Task: estimate the GGA-PBE result for C$_{7}$GeSi$_{8}$ in Pm, #6 (remark: doubtful: it includes the strain energy of another functional's geometry).
Answer: formation energy -0.02 eV/atom

Q: What does PET-OMat-S+D3(BJ) (machine-learned potential) give for Hf$_{3}$S$_{4}$Si$_{4}$Zr in I4mm, #107?
A: The formation energy is -1.34 eV/atom.

Task: estimate the LDA result for PtTe$_{4}$W in P2$_{1}$/m, #11 (remark: doubtful: it includes the strain energy of another functional's geometry).
Answer: formation energy -0.09 eV/atom

Task: estimate the RPBE result for monoclinic Ga$_{2}$S$_{3}$ (remark: doubtful: it includes the strain energy of another functional's geometry).
Answer: formation energy -0.61 eV/atom
When it is measured, the formation enthalpy is -122.8 kcal/mol, or -1.065 eV/atom (298 K).

Task: estimate the GGA-PBEsol result for rhombohedral perovskite GaLaO$_{3}$.
Answer: formation energy -2.81 eV/atom

Q: What does GGA-PBEsol give for AuInTe$_{2}$ in R3m, #160?
A: The formation energy is -0.12 eV/atom.

Task: estimate the GGA-PBEsol result for B2 RuTi in Pm-3m.
Answer: formation energy -0.74 eV/atom
Experiment gives it a formation enthalpy of -154 kJ/mol (by calorimetry).

Q: What does PET-OMat-S+D3(BJ) (machine-learned potential) give for GaInS$_{2}$ in P$\bar{3}$m1, #164?
A: The formation energy is -0.63 eV/atom.

Q: What does PET-MAD-S 1.6+D3(BJ) (machine-learned potential) give for a sheet of HfPtS$_{4}$ in P2/m, #10 (1 layer thick)?
A: The formation energy is -1.03 eV/atom.

Q: What does revPBE give for Ba$_{3}$LiO$_{9}$Ru$_{2}$ in P6$_{3}$/mmc, #194 (remark: not the ground state; doubtful: it includes the strain energy of another functional's geometry)?
A: The formation energy is -1.90 eV/atom.

Q: What does PBE+D3(BJ) give for Hf$_{2}$S$_{6}$Zr in C2/m, #12?
A: The formation energy is -1.70 eV/atom.

Task: estimate the GGA-PBE result for Pt$_{3}$S$_{2}$Se$_{4}$ in C2/m, #12 (remark: doubtful: it includes the strain energy of another functional's geometry).
Answer: formation energy -0.34 eV/atom